Computed values

Crystal	Space group	Case	Method	Remark	Volume [Å³ per atom]	experiment
Ga3AlO6	R3	-	MACE-MPA-0+D3(BJ) (machine-learned potential)	-	9.5	-
Zr2BaSrO6	P4/mmm	-	PBEsol	-	14.4	-
MoTi3N2	Imm2	+1.5% uniaxial strain parallel to [010]	PBEsol	-	12.3	-
PbCdSn2S4	C2/m	-	LDA	-	22.7	-
Cd2MgS3	P63mc	-	PBEsol	-	23.9	-
Ni2Ir3CoSi3	P3m1	-	PBEsol	-	13.5	-
GaIn3O6	R3	ε_biax = +2.4% in the (0001) plane	r²SCAN+D3(BJ)	-	12.1	-
CdPtMg2	P63/mmc	-	PET-OMAD-S (machine-learned potential)	-	19.2	-
VTa3Se10	Cm	ε_biax = +1% in the (001) plane	MACE-MPA-0 (machine-learned potential)	doubtful: it relaxed to a cell whose proportions differ from the given one's by over 8%	30.8	-
MoZr4N5	R-3m	-	PBE	-	11.7	-
rocksalt TiN	Fm-3m	-	r2SCAN	-	9.5	volume = 9.49 Å³/atom (diffraction)
TaFeBa2O6	P4/mmm	-	PBE	not the ground state	13.8	-
Zn5S4Se	R3m	-	PET-OMAD-S (machine-learned potential)	-	19.8	-
MoCd3	Pm-3m	-	PET-OMat-S (machine-learned potential)	-	19.1	-
ZrTiBa2O6	P4/mmm	+1% uniaxial strain parallel to [100]	rigid-ion Morse (force field)	-	13.8	-
Fe2CaS4	I41/amd	3 GPa	PET-OMat-S (machine-learned potential)	-	17.1	-
Sn2PbBaO6	Amm2	-	PBEsol	-	13.9	-
WSeTe	P-6m2	-	rev-vdW-DF2	-	22.9	-
PtNi3Ge2Si2	P4mm	-	PBE	-	13.4	-
NbLaBa2O6	Amm2	7.5 GPa	PET-OMAD-S (machine-learned potential)	-	15.9	NbLaBa2O6 (C2/m) at ambient pressure: volume = 16.10 Å³/atom (diffraction)
NbTaCN	Pm	+3% uniaxial strain parallel to [100]	PBEsol	-	13.4	-
Zn3S2Se	I-4m2	-	Stillinger-Weber (force field)	-	20.9	-
TaScPb2O6	P4/mmm	-	PBE	-	13.8	-
SiGe3	P3m1	ε_biax = -1.5% in the (0001) plane	GFN1-xTB (tight binding)	-	23.2	-